Task: estimate the PBEsol result for orthorhombic intermetallic TaMo5Pt10 [Immm, no. 71].
Answer: density of states within about 0.4 eV of the Fermi level 1.054 states/eV per atom, shear modulus (Hill average) 121.0 GPa, Young's modulus (Hill average) 318.4 GPa, highest zone-centre vibration of the computed cell 222.9 cm⁻¹, energy of mixing from Mo3Pt5 and Ta3Pt5 in the Cmmm structure 28.09 meV/atom and Poisson's ratio (Hill average) 0.316

Q: What does PET-MAD-S 1.6 (machine-learned potential) give for the (11-20) surface plane of rhombohedral LaYGeSe [R3m, no. 160] (t_film = 4.2 Å)?
A: The surface energy is 1.0 J/m2.

Task: estimate the r²SCAN result for Al at the Si position (5-fold site) in tetragonal yttrium niobium iridium silicide (Y2NbIr4Si3) [P-4m2, no. 115] (1/12 substitution).
Answer: density of states within about 0.4 eV of the Fermi level 0.546 states/eV per atom

Q: What does PBEsol+DMFT give for cubic intermetallic NbCoPb [F-43m, no. 216]?
A: The largest lasting moment of a d shell in the paramagnet is 0.000 μB and the largest instantaneous moment of a d shell is 1.753 μB.

Task: estimate the r2SCAN+D4 result for monoclinic In3Ga3Se4Te2 [Cm, no. 8] (remark: doubtful: it includes the strain energy of another functional's geometry).
Answer: energy of formation -0.6 eV/atom

Task: estimate the r²SCAN result for a neutral Ga-on-P antisite (site 7 of 7) in Ga6Al2P7Sb [P1] (32-atom cell).
Answer: mean outward shift of the defect site's first shell of neighbours 0.061 Å and largest shift of a host atom 0.150 Å

Q: What does MACE-MPA-0 (machine-learned potential) give for monoclinic intermetallic Co2Ni3PtCu8 [C2, no. 5]?
A: The transverse speed of sound in a polycrystal is 2.492 km/s and the elastic Debye temperature is 363.9 K.

Q: What does optB88-vdW give for Sc at the Hf position in tetragonal intermetallic HfNiAl5 [P4/mmm, no. 123] (1/4 substitution)?
A: The density of states within about 0.4 eV of the Fermi level is 0.351 states/eV per atom.

Task: estimate the HSE06 result for a thin film exposing the (100) face of intermetallic Mg4CuZn (approximately 13 Å thick, with Cd on the outermost Mg sites).
Answer: calculated band gap 0.0 eV

Q: What does SevenNet-0 (machine-learned potential) give for the (11-20) surface plane of hexagonal Zr4InC2S [P-6m2, no. 187] (t_film = 6.7 Å)?
A: The surface energy is 1.6 J/m2.

Task: estimate the HSE06 result for triclinic BaCrP2O7 [P-1, no. 2].
Answer: lattice constant a 5.359 Å, lattice constant b 7.498 Å and lattice constant c 7.608 Å
Experimentally, it has a = 5.382, b = 7.271, c = 7.589 Å (diffraction, on the paper's own axes).

Q: What does LDA give for a neutral Sn-on-As antisite defect in hexagonal yttrium tin arsenide (Y10Sn3As3) [P-62m, no. 189] (32-atom host supercell)?
A: The density of states within about 0.4 eV of the Fermi level is 0.740 states/eV per atom.

Task: estimate the r²SCAN result for W at the Hf position (14-fold site) in trigonal Hf6BGe2 [P31m, no. 157] (1/18 substitution).
Answer: substitution energy 0.4 eV

Q: What does PET-OMat-S (machine-learned potential) give for the (010) surface of Pb2CdSeTe2 [Imm2] (6.2 Å film)?
A: The surface energy is 0.1 J/m2.

Q: What does PBEsol give for the (010) surface of MgAu3Zn4 [C2/m] (9.1 Å film)?
A: The density of states within about 0.2 eV of the Fermi level is 0.288 states/eV per atom.

Task: estimate the PBEsol result for Te substituting for S (site 5 of 5) in Mg2Pb5S5Se2 [Cm] (1 in 15).
Answer: calculated gap between filled and empty levels 0.129 eV

Task: estimate the LDA result for cubic intermetallic Ir7Ga [Fm-3m, no. 225].
Answer: density of states within about 0.4 eV of the Fermi level 0.807 states/eV per atom

Q: What does r²SCAN give for the (001) surface plane of tetragonal scandium iron phosphide (ScFe4P2) [P4_2/mnm, no. 136] (t_film = 3.5 Å)?
A: The calculated band gap is 0.0 eV.

Task: estimate the HSE06 result for the (001) surface plane of orthorhombic intermetallic YZr5In6 [Immm, no. 71] (t_film = 6.7 Å).
Answer: calculated band gap 0.0 eV

Task: estimate the r²SCAN result for monoclinic intermetallic Ta5Mo2 [C2/m, no. 12].
Answer: density of states within about 0.2 eV of the Fermi level 0.846 states/eV per atom

Q: What does MGGAC give for a neutral O vacancy (next to 2 O, 1 Ru and 2 W) in orthorhombic ruthenium tungsten oxide (RuWO5) [Pmma, no. 51] (28-atom host supercell)?
A: The density of states within about 0.4 eV of the Fermi level is 0.214 states/eV per atom.

Q: What does PBEsol give for a neutral In vacancy (site 3 of 3) in tetragonal intermetallic CoIn6 [P4/mmm, no. 123] (In-rich case, periodic cell with 28 atoms)?
A: The defect formation energy is 0.4 eV.

Q: What does r²SCAN give for orthorhombic intermetallic Ag3AuAl2 [Amm2, no. 38]?
A: The density of states within about 0.4 eV of the Fermi level is 0.228 states/eV per atom and the energy of mixing from Au2Al and Ag2Al in the I4/mmm structure is -19.20 meV/atom.

Q: What does r2SCAN+D3(BJ) give for Sb substituting for Se (site 1 of 4) in In7GaSe4S4 [P1] (1 in 8)?
A: The lattice constant a is 3.875 Å, the lattice constant b is 6.864 Å, the lattice constant c is 17.21 Å, the mean distance from the doped site to its 3 nearest neighbours is 2.802 Å and the change in volume per atom is 1.139 %.

Task: estimate the PBEsol result for Ag at the Cu position in orthorhombic calcium copper platinum oxide (CaCuPtO4) [Imma, no. 74] (1/4 substitution) (remark: doubtful: the moment doesn't fit the electron count, so bands are partly filled on this k-mesh).
Answer: reflectance at 589 nm 19.06 %, refractive index at 589 nm 2.418, extinction coefficient at 589 nm 0.517, refractive index at 193 nm 1.917 and extinction coefficient at 193 nm 1.527

Q: What does HSE06 give for monoclinic Na4La2TcReN8 [C2, no. 5] (remark: doubtful: it includes the strain energy of another functional's geometry)?
A: The energy of mixing from Na2LaReN4 and Na2LaTcN4 in the I-4 structure is 0.066 meV/atom.

Task: estimate the r²SCAN result for Hg substituting for Al in In2AlAs3 [Cm] (1 in 5).
Answer: lattice constant a 7.313 Å, lattice constant b 12.70 Å, lattice constant c 4.233 Å, mean distance from the doped site to its 4 nearest neighbours 2.630 Å and change in volume per atom 1.381 %

Task: estimate the PBEsol+SOC result for tetragonal intermetallic Os4Ga [I4/m, no. 87].
Answer: calculated band gap 0.0 eV

Q: What does BEEF-vdW give for hexagonal magnesium oxide [P6_3mc, no. 186]?
A: The volume is 12 Å³/atom.
As measured, MgO (Fm-3m) has a volume of 9.35 Å³/atom (300 K, diffraction).

Q: What does TM give for the (100) surface plane of tetragonal strontium platinum gallium germanide (SrPt2GaGe) [P4/nmm, no. 129] (t_film = 6.5 Å)?
A: The work function is 3.7 eV.

Q: What does r2SCAN+SOC give for Hf at the Zr position in hexagonal zirconium nickel germanide (ZrNi3Ge2) [P6_3/mmc, no. 194] (1/6 substitution)?
A: The density of states within about 0.4 eV of the Fermi level is 0.598 states/eV per atom.

Q: What does HSE06 give for the (100) surface of Hf2ZrNbN4 [I-4m2] (11.2 Å film)?
A: The work function is 2.2 eV.